Computed values

- tetragonal La₂Sn₂Sr [P4/mbm, no. 127], (100) surface, 4.5 Å thin film: r2SCAN density of electronic states g(E) within roughly 0.2 eV on either side of the Fermi level 1.002 states/eV per atom
- CoTeBr [C2/m], sheet, 2 layers: r2SCAN+rVV10 energy of cleavage 0.31 J/m2
- orthorhombic BaHgS₄Sn [Ama2, no. 40], point defect Bi_Sn, 1 of 4 replaced: optB88-vdW net spin magnetisation per cell 0.993 μ_B, maximum atom-resolved spin moment 0.185 μ_B
- BaMg2PNO8 [P3]: LDA (remark: doubtful) mh* (harmonic average over directions) 1.832 m_0
- tetragonal SeTa₂ [P4/nmm, no. 129], point defect Re_Ta (14-fold site), 1 of 16 replaced: MGGAC density of electronic states g(E) within roughly 0.4 eV on either side of the Fermi level 0.573 states/eV per atom
- trigonal C₂Mo₃N₂Ti [P3m1, no. 156], point defect Hᵢ⁰, cell size N_atoms = 32: HSEsol net spin magnetisation per cell 2.548 μ_B, maximum atom-resolved spin moment 0.415 μ_B
- La2ScInO6 [P21/c], Pb substituting for In, 1 in 4: r2SCAN+rVV10 (remark: doubtful: it includes the strain energy of another functional's geometry) substitution energy 3.34 eV
- Rb2KOCl [Cmcm], (110) surface, 11.8 Å film: PBEsol CBM depth below vacuum 1.11 eV
- tetragonal platinum(II) sulfide (PtS) [P4₂/m, no. 84], point defect Mo_Pt (site 3 of 3), 1 of 16 replaced: MACE-MPA-0 (machine-learned potential) substitution energy 1.07 eV
- tetragonal AcBLi₂S₄ [I4̄2m, no. 121], (100) surface, 6.3 Å thin film: HSE06 VBM depth below vacuum 6.60 eV
- tetragonal KNaNbO₅Sm [P4/nmm, no. 129], (100) surface, 5.6 Å thin film: HSE06 calculated band gap 4.07 eV
- monoclinic CuSi₃Y [P2/m, no. 10], (110) surface, 8.4 Å thin film: OFR2 density of electronic states g(E) within roughly 0.2 eV on either side of the Fermi level 0.233 states/eV per atom
- RhCo3Al4 [P4/mmm], Ni substituting for Rh, 1 in 4: BEEF-vdW (remark: doubtful) substitution energy 0.90 eV
- orthorhombic AlAs₆In₆P [Imm2, no. 44], point defect Si_As (site 3 of 3), 1 of 12 replaced: r2SCANh (remark: doubtful) calculated maximum bandgap in the neighbourhood of the Fermi energy 0.371 eV, net spin magnetisation per cell 0.000 μ_B, maximum atom-resolved spin moment 0.000 μ_B
- Cd3Y4Ag [P4/mmm]: r2SCAN unit-cell edge length a 3.699 Å, lattice parameter c 14.90 Å, mass density 6.520 g cm⁻³, avg. NN distance rNN 3.195 Å, average distance from Cd to its 8 nearest neighbors 3.231 Å
- Al4PAs2Sb [Amm2], neutral Al vacancy (next to 2 As and 2 P), 32-atom cell, from the pure elements: PET-OMat-S (machine-learned potential) formation energy 3.83 eV
- CdI₂O₂Pb₂, two-dimensional crystal: r2SCAN+rVV10 VBM depth below vacuum 5.89 eV
- hexagonal C₂PSbSc₄ [P6̄m2, no. 187]: PBEsol density of electronic states g(E) within roughly 0.4 eV on either side of the Fermi level 0.264 states/eV per atom
- L12 CrPt3 [Pm-3m]: r2SCAN density of electronic states g(E) within roughly 0.2 eV on either side of the Fermi level 1.185 states/eV per atom, mean Fermi velocity ⟨vF⟩ 3.496 10⁵ m/s, spin polarization ratio near the Fermi energy 51.51 %, maximum atom-resolved spin moment 3.151 μ_B; vs expt.: ordered moment = 2.88 μB (for Cr, polarized neutron diffraction)
- orthorhombic In₃Ir₂TiZr₂ [Amm2, no. 38], point defect Ta_Zr, 1 of 6 replaced: HSE12s density of electronic states g(E) within roughly 0.4 eV on either side of the Fermi level 0.328 states/eV per atom
- tetragonal Al₉Mo₃Ti₄ [P4/mmm, no. 123]: HSE06 density of electronic states g(E) within roughly 0.4 eV on either side of the Fermi level 0.445 states/eV per atom
- trigonal AlGeP [P3m1, no. 156], (112̄0) surface, 3.9 Å thin film: PBEsol VBM depth below vacuum 5.32 eV
- rhombohedral O₉Te₄ [R3̄, no. 148]: HSE06 calculated maximum bandgap in the neighbourhood of the Fermi energy 3.232 eV, calculated highest occupied to lowest unoccupied eigenvalue gap 3.232 eV
- orthorhombic AgCl₃Co [Cmc2₁, no. 36], two-dimensional crystal, number of layers: 1: rVV10 (remark: not the ground state) maximum atom-resolved spin moment 2.425 μ_B